Calculated properties

BaHgF<sub>4</sub> (space group R-3m, #166) / DFT-PBEsol (remark: without LO-TO splitting) / top zone-centre optical mode: 319 cm⁻¹
ordered Sc<sub>0.5</sub>Al<sub>0.5</sub>N (space group R-3m, #166) / PET-OMat-S (machine-learned potential) / average volume per atom: 10 Å3/atom
ordered Fe<sub>2</sub>As<sub>0.5</sub>P<sub>0.5</sub> (space group P4mm, #99) / SevenNet-0 (machine-learned potential) / formation energy per atom: -0.3 eV/atom
TaVO<sub>4</sub> (space group P-42<sub>1</sub>m, #113) / PET-OMat-S (machine-learned potential) / G<sub>VRH</sub>: 86.96 GPa / isotropic Young's modulus in the Voigt–Reuss–Hill (VRH) scheme: 229.1 GPa / stiffness matrix element C11: 276.9 GPa / stiffness matrix element C12: 189.1 GPa / stiffness matrix element C13: 144.5 GPa / stiffness matrix element C33: 377.3 GPa
ordered W<sub>0.5</sub>Mo<sub>0.5</sub>S<sub>2</sub> (space group P-6m2, #187) / rev-vdW-DF2 / calculated minimum vertical band gap: 1.509 eV; vs expt.: W0.5Mo0.5S2 (alloy, P63/mmc): smallest direct gap = 1.92 eV (80 K, reflectance)
HfReS<sub>2</sub>Se<sub>2</sub> (space group P-6m2, #187) / PBE+D3(BJ) / average volume per atom: 21 Å3/atom
ordered Hf<sub>0.25</sub>Zr<sub>0.75</sub>Si (space group Pmma, #51) / DFT-PBE / calculated E<sub>gap</sub>: 0.0 eV
paraelectric hexagonal YMO / PW91 / calculated E<sub>gap</sub>: 0.0 eV; vs expt.: YMnO3 (P63cm): optical gap = 1.35 eV (powder, absorption edge)
Ti<sub>6</sub>IrPd (space group P-6m2, #187) / DFT-r2SCAN / calculated E<sub>gap</sub>: 0.0 eV
ordered Hf<sub>0.25</sub>Ti<sub>0.75</sub>Ge<sub>0.5</sub>Si<sub>1.5</sub> (space group P2, #3), at 12 GPa / DFT-r2SCAN / density of states N(E) averaged over approximately E<sub>F</sub> ± 0.4 eV: 0.313 states/eV per atom
Ti<sub>2</sub>AgCu<sub>3</sub> (space group P3m1, #156) / EAM (force field) / bulk elastic modulus: 106 GPa
TaCr<sub>5</sub>N<sub>6</sub> (space group Cm, #8), ferromagnetic configuration / DFT (LDA) / density of states N(E) averaged over approximately E<sub>F</sub> ± 0.4 eV: 0.667 states/eV per atom / largest local magnetic moment (spin contribution): 0.009 μ_B